Computed values

## monoclinic Mg$_{2}$Ge$_{2}$P$_{3}$N in C2
PET-OMAD-S (machine-learned potential) results
average volume per atom: 19 Å3/atom

## TiSi2-type TiGe$_{2}$, biaxial ε$_{∥}$ = +0.5%, (001) plane
DFT-PBEsol results
average volume per atom: 16 Å3/atom
measured: unstrained TiGe2 (Fddd): volume 15.97 Å³/atom (diffraction)